According to rVV10+SOC, S4Se2V2Zr (P-3m1, No. 164) (-2.25% biaxial strain in (0001), no Poisson relaxation) has an electronic density of states near the Fermi level (within about 0.2 eV) of 0.374 states/eV per atom, a largest on-site spin moment of 1.061 Bohr magnetons and a magnitude of the largest atomic orbital magnetic moment of 0.010 Bohr magnetons.

At the PBEsol level, O6SeSnSr (P312, No. 149) shows a G_Hill of 47.87 GPa, an aggregate Young's modulus Y (VRH) of 124.1 GPa, a C11 of 226.5 GPa, a C12 of 109.9 GPa and a C13 of 51.99 GPa.

According to r²SCAN, VRe (Pm-3m) has a resistivity ρ at 300 K of 11 μΩ cm.

At the BLYP level, MgN4WZn2 (I-42m, No. 121) shows a calculated minimum direct band gap of 2.255 eV.

At the LDA level, AlClS (P3m1, No. 156) shows a lowest zone-centre optic mode frequency (negative when imaginary) of 69.42 1/cm.

According to SOGGA, Ni4Ga4SiGe (C2/m) has a formation enthalpy of -0.5 eV/atom.

According to HSE06, BiKSSe (R3m, No. 160) has a calculated minimum direct band gap of 2.334 eV.

At the PET-MAD-S 1.6 (machine-learned potential) level, Na5H3F2 (C2/m) shows a formation enthalpy of -1.4 eV/atom.

At the r²SCAN level, ordered ZnAl0.5Ga1.5O4 (R-3m, No. 166) shows a maximum zone-centre phonon frequency ω_max of the modelled cell of 724.6 1/cm and a ΔH_mix relative to ZnGa2O4 (Fd-3m) and ZnAl2O4 (Fd-3m) of 5.536 meV atom⁻¹.

According to PBEsol, Cu6NiPt (P4/mmm, No. 123) has a volume per atom of 12 Å³/atom.

According to PBEsol, Al2Mg3O6 (R3m, No. 160) has a volume per atom of 11 Å³/atom.

At the PBEsol level, Ba3HfO9Ti2 (P-3m1, No. 164) shows a ⟨ε_∞⟩ of 5.923, an isotropically averaged refractive index n(λ → ∞) of 2.434 and a birefringence n_∥ − n_⊥ relative to the optic axis of -0.009.

According to LDA, AgGaHg2S4 (I-42m, No. 121) (biaxial ε_∥ = +2%, (001) plane) has a volume per atom of 23 Å³/atom.

At the PBEsol level, chalcopyrite InLiS2 shows a lowest zone-centre optic mode frequency (negative when imaginary) of 82.64 1/cm, a ⟨ε_∞⟩ of 5.133, an isotropically averaged refractive index n(λ → ∞) of 2.266 and a birefringence n_∥ − n_⊥ relative to the optic axis of 0.069. As measured, InLiS2 (Pna21) has a refractive index of 2.02 (at 10600 nm, least principal value, 293 K).

According to evGW@r²SCAN, Au2S3Sn (Cc, No. 9) has a calculated E_gap of 1.2 eV.

At the BLYP level, ordered Mg0.4Cd0.6S0.8Se0.2 (Imm2, No. 44) (biaxial ε_∥ = +1.5%, (001) plane) shows an energy difference ΔE with respect to the unstrained lattice of 1.750 meV atom⁻¹ and an average in-plane stress (σ_xx + σ_yy)/2 (tensile > 0) of 0.740 GPa.

According to HSE06, Cl3Cs2Tl (Immm, No. 71) (+1.5% biaxial strain in (001), no Poisson relaxation) has an average nearest-neighbor distance of 3.390 Å, a distance from cesium to the closest atom in its first coordination shell of 3.457 Å and a largest Cs–ligand distance in the first coordination shell of 3.579 Å.

At the SevenNet-l3i5 (machine-learned potential) level, La3ZrO (Pm-3m) shows a volume per atom of 26 Å³/atom.

According to r²SCAN+D3(BJ), C2F6O3 (P-1) (at 1.5 GPa) has a lowest zone-centre optic mode frequency (negative when imaginary) of 44.32 1/cm.

According to vdW-DF2, ordered Sc0.6Ga0.2In0.2N (Imm2, No. 44) has a volume per atom of 12 Å³/atom.

According to PBEsol, Na4P2Sr (R-3m, No. 166) (remark: without LO-TO splitting) has a maximum zone-center phonon frequency (no LO-TO splitting) of 258 1/cm.

At the DD-r²SCANH level, ZnO2 (Pa-3) (+1% biaxial strain in the (110) plane) shows a calculated minimum direct band gap of 5.818 eV.

At the PBEsol level, LiPSr (P-6m2, No. 187) shows a volume per atom of 22 Å³/atom.

According to optB88-vdW, ordered In1.5Ga0.5Te3 (R3, No. 146) has an electronic density of states near the Fermi level (within about 0.2 eV) of 0.193 states/eV per atom.

At the r²SCAN level, Sc2Ti4C3 (C2/m) (remark: without LO-TO splitting) shows a maximum zone-center phonon frequency (no LO-TO splitting) of 621 1/cm.

According to SCAN+rVV10, ordered Hf0.5Ti0.5S2 (P-3m1, No. 164) (biaxial ε_∥ = +2.4%, (0001) plane) has a calculated E_gap of 0.6 eV.

At the HSE06 level, FeHf4Ni (P4/mmm, No. 123) (in the unit cell of Ti4FeNi) (remark: without LO-TO splitting) shows a maximum zone-center phonon frequency (no LO-TO splitting) of 276 1/cm.

At the r²SCAN level, ordered LuAl0.5Ga0.5N2 (C2/m, No. 12) shows a ⟨d⟩ from the Lu site to its 6 NNs of 2.301 Å.

According to PBEsol, CuInS3Sr (Cmcm, No. 63) has a volume per atom of 20 Å³/atom.

According to SCAN+rVV10, Hg4ZnSSe4 (R3m) has a calculated E_gap of 0.0 eV.

At the HSE06 level, AuCuGeSe4Zn (I-4, No. 82) shows a m_e* of 0.07 m_0.

According to r²SCAN, ordered AgBa0.5Sr0.5Sb (P-4m2, No. 115) has a volume per atom of 34 Å³/atom.